Calculated properties

## BiNbO4 (C2/c)
HSE results
calculated bandgap: 3.71 eV
measured: BiNbO4 (phase not stated): band gap = 3.5 eV

## Cs<sub>2</sub>FeTe<sub>3</sub> (Cmcm)
HSE results
calculated bandgap: 0.00 eV

## Ba2MnTaO6 (I4/mmm)
HSE results
calculated bandgap: 2.54 eV

## Ba2YTaS6 (Fm-3m)
r²SCAN+rVV10 results
calculated bandgap: 0.81 eV

## SrCaZnSbAs (Cmc2<sub>1</sub>)
HSE results
calculated bandgap: 0.99 eV

## HgGa<sub>2</sub>Br<sub>8</sub> (C2/m)
HSE results
calculated bandgap: 3.22 eV

## Fr<sub>2</sub>NpO<sub>3</sub> (Cmc2<sub>1</sub>)
HSE results
calculated bandgap: 2.50 eV

## HfNiCuIn (P-3m1)
r²SCAN results
calculated bandgap: 0.00 eV

## HgTh<sub>2</sub>N<sub>2</sub> (I4/mmm)
HSE results
calculated bandgap: 0.00 eV

## Ba2Sr3Mg4 (P-3m1)
r²SCAN results
calculated bandgap: 0.00 eV

## BaNiRh<sub>2</sub> (R3m)
HSE results
calculated bandgap: 0.00 eV

## Ti<sub>2</sub>GaGe (P2<sub>1</sub>/m)
r²SCAN results
calculated bandgap: 0.00 eV

## C<sub>5</sub>H<sub>6</sub>O<sub>4</sub>Zn (P2/c)
HSE results
calculated bandgap: 6.76 eV

## Ba<sub>2</sub>Mn<sub>2</sub>Sb<sub>2</sub>O (P6<sub>3</sub>/mmc)
HSE results
calculated bandgap: 1.33 eV
measured: band gap = 0.59 eV (single crystal, transport gap)

## Rb<sub>3</sub>AgPb<sub>2</sub>F<sub>9</sub> (P-3m1)
HSE results
calculated bandgap: 0.00 eV

## RbWOBr<sub>4</sub> (C2/m)
HSE results
calculated bandgap: 1.16 eV

## CaInAlF6 (P312)
HSE results
calculated bandgap: 5.11 eV

## CsK<sub>2</sub>SbF<sub>6</sub> (R3)
HSE results
calculated bandgap: 5.80 eV

## Rb4AuHBr2 (P2/m)
r²SCAN+rVV10 results
calculated bandgap: 2.84 eV

## C<sub>7</sub>H<sub>7</sub>CuINO<sub>2</sub> (P2<sub>1</sub>/c)
HSE results
calculated bandgap: 1.97 eV

## BaGaSnH (P3m1)
HSE results
calculated bandgap: 0.82 eV

## PtVS<sub>2</sub> (P6<sub>3</sub>/mmc)
HSE results
calculated bandgap: 0.00 eV

## Nb<sub>8</sub>Pt (I4/mmm)
r²SCAN results
calculated bandgap: 0.00 eV

## Na3Mn2Br8 (C2/m)
HSE results
calculated bandgap: 0.00 eV

## KPbCuCl6 (C2)
HSE results
calculated bandgap: 0.87 eV

## AgMnPdO<sub>4</sub> (Imma)
HSE results
calculated bandgap: 1.41 eV

## Ba2RhIr (Amm2)
r²SCAN results
calculated bandgap: 0.00 eV

## K<sub>2</sub>USb<sub>2</sub>S<sub>6</sub> (C2/m)
HSE results
calculated bandgap: 2.25 eV

## Na<sub>2</sub>NiH<sub>6</sub> (Fm-3m)
r²SCAN results
calculated bandgap: 3.43 eV

## Sc<sub>4</sub>GeBr<sub>6</sub> (Pbam)
HSE results
calculated bandgap: 0.00 eV

## Ta<sub>3</sub>Ru<sub>4</sub>Zn (P4/mmm)
r²SCAN results
calculated bandgap: 0.00 eV

## AuSb2H4F16 (P-1)
HSE results
calculated bandgap: 3.20 eV